| crystal | space group | system | method | volume [Å³/atom] | lab value |
|---|---|---|---|---|---|
| Sc2O3 | Pna21 | - | r²SCAN | 12 | Sc2O3 (Ia-3): volume = 11.80 Å³/atom (diffraction) |
| Fe2CoZn10 | Fmm2 | - | GGA-PBE | 14 | - |
| NaPSeTe | P3m1 | - | rSCAN | 32 | - |
| TiTaNbC3 | P-3m1, trigonal | 0% unlike-species pairs, P-3m1 ordering | GGA-PBEsol | 11 | - |
| Pd2TeSe | P-6m2, hexagonal | - | PET-MAD-S 1.6 (machine-learned potential) | 24 | - |
| AuBO2 | R-3m | - | GGA-PBE | 10 | - |
| Ti2Ag | I4/mmm, tetragonal | - | EAM (force field) | 18 | - |
| Mg2AsBr | R3m, rhombohedral | - | DFT-LDA | 27 | - |
| IrCuAl6 | P-6m2 | - | optB88-vdW | 16 | - |
| Ca2ZnO3 | Immm, orthorhombic | (001) biaxial strain, ε = +1.2% | GGA-PBEsol | 13 | - |
| Sr2ZrHfO6 | I4/m, tetragonal | (110) biaxial strain, ε = +1.5% | PET-OMat-S (machine-learned potential) | 14 | - |
| YInN2 | P4/mmm, tetragonal | - | DFT-LDA | 13 | - |
| ScRh6C2S2 | Pm, monoclinic | (100) biaxial strain, ε = +1% | GGA-PBE | 14 | - |
| B2NP | R-3m, rhombohedral | - | rev-vdW-DF2 | 8 | - |
| Sr2SnNbO6 | P4/mmm, tetragonal | - | GGA-PBEsol | 13 | - |
| Sc2Sn2O7 | Fd-3m | at 3 GPa | PET-OMat-S (machine-learned potential) | 12 | - |
| Pt5Pd2NiSi8 | Pm, monoclinic | uniaxially strained by +2.4% along [010] | PET-OMat-S (machine-learned potential) | 15 | - |
| YSc2GaN4 | I4/mmm, tetragonal | - | GGA-PBEsol | 12 | - |
| SnSiO4 | P2, monoclinic | P = 4.5 GPa | GGA-PBEsol | 12 | - |
| BaSrPt2O6 | P-6m2 | at 5 GPa | MACE-MPA-0+D3(BJ) (machine-learned potential) | 14 | - |
| MnFeAs | P-62m | - | GGA-PBEsol | 12 | volume = 13.38 Å³/atom (diffraction) |
| CsTlCl3 | Fm-3m, cubic | uniaxially strained by +1% along [110] | DFT-LDA | 32 | - |
| Mg5S4Se | I-4m2, tetragonal | - | LAK | 23 | - |
| spinel MgGa2O4 | - | - | PW91 | 11 | - |
| TeMoO6 | P2_1/m, monoclinic | - | GGA-PBEsol | 14 | - |
| CoPdGe2 | P2_1, monoclinic | - | GGA-PBEsol | 14 | - |
| TiGeSi2O8 | P3m1, trigonal | - | GGA-PBEsol | 20 | - |
| Bi3AlO6 | R3, rhombohedral | - | GGA-PBE | 15 | - |
| chalcopyrite-type LiPN2 | - | (001) biaxial strain, ε = -1% | optB88-vdW | 9 | unstrained LiPN2 (I-42d): volume = 9.31 Å³/atom (diffraction) |
| MgZn2S2Se | P3m1, trigonal | P = 4 GPa | GGA-PBEsol | 20 | - |
| CdSiS2 | P-6m2, hexagonal | - | DFT-LDA | 21 | - |
| Sn3SiO8 | R-3, rhombohedral | (0001) biaxial strain, ε = -1% | optB88-vdW | 10 | - |